crystal, space group, case, functional, remark, result, expt.
cubic perovskite CsF3Zn, -, compare: structure, PBEsol against the same structure, -, "E − E_ref (PBEsol, ref: lower-energy structure in the trial report) 37 meV atom⁻¹", -
orthorhombic BaCsScTe3, Cmcm, -, PBE, -, volume 49 Å3/atom, -
tetragonal CuFeO6Sr2, P4/mmm, -, r²SCAN, -, volume 11 Å3/atom, -
tetragonal LiS2Sc, P4/mmm, -, HSE06, -, calculated energy band gap 0.9 eV, -
BaWSiN4, I-4, -, HSE06, -, total magnetic moment per atom 0.0 μ_B/atom, -
SrZnO2, Pnma, -, r2SCAN+rVV10, -, volume 14 Å3/atom, volume = 13.90 Å³/atom (diffraction)
tetragonal Ag3Sb, I41/amd, -, r²SCAN, -, total magnetic moment per atom 0.0 μ_B/atom, -
Na4SrSeI4, I4/mmm, -, r²SCAN, -, theoretical density 3.87 g/cm^3; E_hull (compound itself excluded from the hull) 28 meV atom⁻¹; cohesive energy per atom 3.00 eV atom⁻¹, -
PbFeF6, R-3, -, r2SCAN+U, -, total magnetic moment per atom 0.5 μ_B/atom, -
BaMnBiSb, I4/mmm, -, r²SCAN, -, theoretical density 6.74 g/cm^3; cohesive energy per atom 3.31 eV atom⁻¹; density of states at the Fermi level 0.123 per eV per atom, -
Cs2TlCuF6, Cmmm, -, r²SCAN, -, theoretical density 5.86 g/cm^3; E_hull (compound itself excluded from the hull) -2 meV atom⁻¹; cohesive energy per atom 3.66 eV atom⁻¹, -
tetragonal AsBaRh2Sb, I4mm, -, r²SCAN, -, total magnetic moment per atom 0.0 μ_B/atom, -
Heusler AlCu2Sc, -, -, r²SCAN, -, enthalpy of formation -0.4 eV atom⁻¹, -
trigonal IScSe, P3m1, -, r2SCAN+rVV10, -, total magnetic moment per atom 0.0 μ_B/atom, -
monoclinic AsMn2, Pm, -, r²SCAN, -, theoretical density 6.68 g/cm^3; E_hull (compound itself excluded from the hull) 40 meV atom⁻¹; cohesive energy per atom 3.43 eV atom⁻¹; density of states at the Fermi level 0.49 per eV per atom, -
orthorhombic BaNa2Se4Ti, Fddd, -, PBE, -, theoretical density 3.85 g/cm^3; E_hull (compound itself excluded from the hull) -3 meV atom⁻¹; cohesive energy per atom 3.87 eV atom⁻¹, -
tetragonal CaTe4ThTl2, I-42m, -, r2SCAN+rVV10, -, theoretical density 7.35 g/cm^3; E_hull (compound itself excluded from the hull) 214 meV atom⁻¹; cohesive energy per atom 3.87 eV atom⁻¹, -
hexagonal IrPt2Sn3U3, P-6, -, PBE, -, theoretical density 13.88 g/cm^3; E_hull (compound itself excluded from the hull) 23 meV atom⁻¹; cohesive energy per atom 5.67 eV atom⁻¹; density of states at the Fermi level 1.84 per eV per atom, -
tetragonal CuInMn2Te4, I-42m, -, HSE06, -, calculated energy band gap 1.9 eV, -
rhombohedral Cr3Ga, R-3m, -, r2SCAN+rVV10, -, total magnetic moment per atom 0.0 μ_B/atom, -
trigonal Cl2GePr2, P-3m1, -, PBE, 4f moments left out, total magnetic moment per atom 0.0 μ_B/atom, -
tetragonal As2CoU, P4/nmm, -, r²SCAN, -, theoretical density 10.23 g/cm^3; E_hull (compound itself excluded from the hull) -2 meV atom⁻¹; cohesive energy per atom 4.70 eV atom⁻¹; density of states at the Fermi level 0.56 per eV per atom, -
tetragonal FeGaMn2Pt4, I4/mmm, transition: Néel, "PBE force theorem, mean field", -, MFA Néel temperature from force-theorem Jij 1027 K, -
tetragonal As2BaCu5Fe, P4/mmm, -, r2SCAN+rVV10, -, enthalpy of formation -0.3 eV atom⁻¹, -